Simulation summary

[GGA-PBEsol] trigonal RuCo₂Si₆ (P-3m1): heat of formation = -0.50 eV per atom
[GGA-PBEsol] trigonal Al₃SbAs₂ (P3m1): shear sound speed (polycrystalline) = 2.985 km/s, Debye temperature from elastic wave velocities = 338.4 K
[GLLB-SC] rhombohedral Pb₂ZrHfO₆ (R3m): harmonic mean of the directional hole effective masses = 0.972 mₑ
[r2SCAN meta-GGA] L10 CoNi, pressure: 5 GPa (remark: without LO-TO splitting): ω_max(Γ) = 290 cm^-1
[GGA-PBE] tetragonal Ca₄ZnO₅ (I4/mmm): heat of formation = -2.60 eV per atom
[GGA-PBE] ReO3-type WO₃, biaxially strained by +1% in the (001) plane, cell otherwise fixed: lowest optical phonon frequency at Γ (imaginary shown as negative) = -325.8 cm^-1
[r²SCAN+D3(BJ)] Mo2SSe2Te (Pm), -2% uniaxial strain along [010]: a = 5.771 Å, lattice parameter b = 3.257 Å, lattice constant c = 13.24 Å, density = 6.800 g cm⁻³, avg. NN distance r_NN = 2.511 Å, shortest bond length from S to its first coordination sphere = 2.410 Å
[DFT-LDA] trigonal AlSbO₄ (P3₁21): calculated VBM–CBM gap = 2.49 eV
[PBE+D3(BJ)] trigonal VAsF (P3m1): calculated VBM–CBM gap = 0.00 eV
[MACE-MPA-0 (machine-learned potential)] monoclinic HfVO₄ (P2₁/c): compression modulus = 217 GPa
[PET-OMat-S (machine-learned potential)] tetragonal Sr₂MoNbO₆ (P4/mmm): volume = 13.7 Å3/atom
[MACE-MPA-0+D3(BJ) (machine-learned potential)] tetragonal Gd₂O₂S (I4/mmm): lowest optical phonon frequency at Γ (imaginary shown as negative) = 85.86 cm^-1
[MEAM (force field)] dhcp Pd (P6₃/mmc), under biaxial strain of +2% in the (0001) plane: lowest optical phonon frequency at Γ (imaginary shown as negative) = 67.88 cm^-1
[EAM (force field)] monoclinic AgPt₃Au₂ (C2): volume = 15.6 Å3/atom
[r2SCAN meta-GGA] WMoSe₄, 2D sheet: ionisation energy = 5.44 eV
[GGA-PBE] trigonal Hf₂GeO₆ (P-3m1): calculated VBM–CBM gap = 2.34 eV
[PBE0] wurtzite ZnTe: calculated VBM–CBM gap = 2.85 eV; vs lab value: ZnTe (P63mc): band gap 2.3 eV (nanostructure, micro-photoluminescence of single nanowires at room temperature)
[r2SCAN meta-GGA] trigonal InGa₃Al₂As₆ (P3m1): heat of formation = -0.49 eV per atom
[HSE06@PBE] cubic Y₃TlZnP₄ (P-43m), biaxially strained by +1.6% in the (001) plane, cell otherwise fixed: calculated minimum direct band gap = 2.268 eV
[PBE+D3(BJ)] BiSb₃Te₆, 2D sheet: effective mass of electrons = 0.10 mₑ
[GGA-PBE] phenacite-type Ge₃N₄, uniaxial [0001] strain of -2%: average transverse strain = 0.391 %
[GGA-PBE] cubic perovskite SrRuO₃, pressure: 6 GPa (remark: not the ground state): net magnetic moment μ = 0.38 μB per atom; vs lab value: SrRuO3 (orthorhombic distorted perovskite (GdFeO3 type), Pnma) at ambient pressure: saturation moment per atom 0.28 μB (high-field magnetization)
[HSE06+D3(BJ)] rock-salt AlSb (Fm-3m), at 0.5 GPa: calculated VBM–CBM gap = 0.00 eV; vs lab value: AlSb (sphalerite, F-43m) at ambient pressure: band gap 1.6 eV (298 K)
[GGA-PBEsol] FeB-type YPt, uniaxial [001] strain of -2.4%: volume = 21.3 Å3/atom
[PBE+D3(BJ)] hexagonal MoSSe (P-6m2), under +6.75% shear between [11-20] and [1-100] (remark: without LO-TO splitting): ω_max(Γ) = 455 cm^-1; vs lab value: MoSSe (Janus 2H-type monolayer, P3m1): highest zone-centre phonon 441 cm⁻¹ (monolayer, 298 K, Raman)
[GGA-PBEsol] orthorhombic Hf₃TiVN₅ (Imm2) (remark: doubtful: it includes the strain energy of another functional's geometry): heat of formation = -1.96 eV per atom
[PET-OMat-S (machine-learned potential)] Cr3Si-type Nb₃Pt, pressure: 4 GPa (remark: without LO-TO splitting): ω_max(Γ) = 302 cm^-1
[MACE-MPA-0+D3(BJ) (machine-learned potential)] orthorhombic BiTaO₄ (Cmmm): heat of formation = -2.32 eV per atom
[r²SCAN+D3(BJ)] hexagonal Zn₂PH (P-6m2): electronic DOS in a window of about ±0.2 eV centered on the Fermi energy = 0.033 states/eV per atom
[GW (G0W0 from PBE)] Sc2InN3 (P-3m1), -2% uniaxial strain along [0001]: calculated minimum direct band gap = 3.336 eV
[PET-OMat-S (machine-learned potential)] orthorhombic MnFeNi₂P₂ (Pmn2₁), uniaxial [100] strain of +1%: elastic strain energy = 0.561 meV per atom, uniaxial stress σ (positive in tension) = 1.623 GPa
[GGA-PBEsol] monoclinic MgV₂O₆ (C2/m), +1.6% axial strain along [100] at fixed cross-section (remark: doubtful): effective mass of electrons = 2.76 mₑ